Formula; Symmetry; System; Theory; Remark; Cell volume per atom [Å³ per atom]; experimental value
NdAgSeTe; R-3m; -; DFT (PBEsol); -; 27.0; -
C4H3BrN2; P21/c; at 2 GPa; PET-OMat-S+D3(BJ) (machine-learned potential); -; 10.8; C4H3BrN2 (P21/c) at ambient pressure: volume = 12.61 Å³/atom (193 K, diffraction)
KCdCl2Br; P4/mmm; -; BLYP; -; 32.7; -
Y5Ti3N8; R-3m; -; N12; -; 12.0; -
ordered LiMg0.5Cd0.5Sb; P-4m2; -; DFT (PBEsol); -; 24.1; -
AgCu2O4; P-1; P-1 order with 50% unlike pairs; DFT (PBEsol); -; 12.2; -
Mo3GaC2; P6_3/mmc; -; SOGGA; -; 12.1; -
SrIn2CdCl6; R3; -; r2SCAN meta-GGA; -; 30.6; -
Cu2C3S3; P-1; at 6 GPa; r2SCAN meta-GGA; -; 13.1; -
Sc5MnPd4; P4/mmm; spins ferromagnetic; r2SCAN meta-GGA; doubtful; 18.1; -
HfZr2VN4; C2; spins ferromagnetic; HISS; -; 11.4; -
L12 FePd3; -; spins ferromagnetic; WC; -; 14.2; -
Ti2Co3NiAl10; Amm2; -0.8% uniaxial strain along [010]; DFT (PBEsol); -; 13.4; -
ordered HfGa0.75Al0.25; Pmm2; -; PET-OMat-S (machine-learned potential); -; 18.9; -
TaCo2Al3; P4/mmm; -; r2SCAN meta-GGA; -; 13.0; -
Ti2PtCuAl2; P-6m2; -2.4% uniaxial strain along [1-100]; r2SCAN+SOC; -; 14.8; -